Experiment gives GaN (P63mc) a static permittivity of 10 (wurtzite, average).
Q: What does PBE+D3 give for GaN?
A: The static dielectric constant is 10.5.

Q: What does PBE+D3 give for trigonal Ca(OH)2 (P-3m1, trigonal)?
A: The theoretical min. direct gap is 4.33 eV.

Q: What does G0W0 from PBE give for tetragonal La2O2Te (I4/mmm, tetragonal) (at the r2SCAN geometry)?
A: The theoretical min. direct gap is 3.75 eV.

Q: What does BEEF-vdW give for θ-CuAl2 (I4/mcm)?
A: The elastic stiffness c33 is 186 GPa, the elastic stiffness c44 is 22.7 GPa and the elastic stiffness c66 is 43.0 GPa.

Task: estimate the HSE06 result for C14 ScMn2 (P63/mmc, hexagonal).
Answer: mean atomic volume 19.3 Å³/atom

When TbO2 (Fm-3m) is measured, a = 5.213 Å (fluorite, 298 K).
Task: estimate the GGA-PBE result for fluorite TbO2 (Fm-3m, cubic) (4f electrons not frozen in the core).
Answer: unit-cell parameter a 5.318 Å

In the lab, InP (F-43m) shows a highest zone-centre phonon of 308.2 cm⁻¹ (zincblende, 4.2 K, quoted from earlier work).
Q: What does PBE0 give for InP (remark: without LO-TO splitting)?
A: The highest-frequency Γ mode without LO–TO splitting is 302 cm⁻¹.

When Ba5In4Te4S7 (Imm2) is measured, the band gap is 2.13 eV (optical absorption edge).
Task: estimate the G0W0 from r2SCAN result for orthorhombic Ba5In4Te4S7 (Imm2, orthorhombic) (lattice parameters and atomic positions from r2SCAN+rVV10).
Answer: theoretical Eg 2.57 eV